At the DFT (r2SCAN) level, a (310)-oriented surface of La2OSc2 (space group P4/mmm) shows a specific surface energy of 1.2 J/m².

According to DFT (r2SCAN), anti-K2NiF4-type As2Ba4O has a density ρ of 5.14 g/cm3, a decomposition energy ΔEd (compound minus competing phases) of -18 meV atom⁻¹ and an E_coh per atom of 4.16 eV atom⁻¹.

At the DFT (r2SCAN) level, the (11-2) surface of Ba6PtAg (space group C2) shows a specific surface energy of 0.3 J/m².

According to DFT (r2SCAN), Ba5O21Si8 (space group C2/c) has a calculated electronic band gap of 5.2 eV.

At the hybrid DFT (HSE06) level, Zn2SiO4 (space group Pnma) shows a ΔEf of -2.1 eV atom⁻¹. Measurements on Zn2SiO4 (R-3) find a formation enthalpy of -1643 kJ/mol, or -2.433 eV/atom (298 K, Kubaschewski's thermochemical tables).

At the DFT (r2SCAN) level, Hf2Ni2Si3 (space group Cmcm) shows a ΔEf of -0.8 eV atom⁻¹.

At the r²SCAN+rVV10 level, AgAs3 (space group R-3m) shows a density ρ of 7.13 g/cm3, a decomposition energy ΔEd (compound minus competing phases) of 183 meV atom⁻¹, an E_coh per atom of 2.90 eV atom⁻¹ and a Fermi-level density of states of 0.42 per eV per atom.

According to DFT (r2SCAN), F6Mg2Mn (space group P-31m) has a compression modulus of 96 GPa.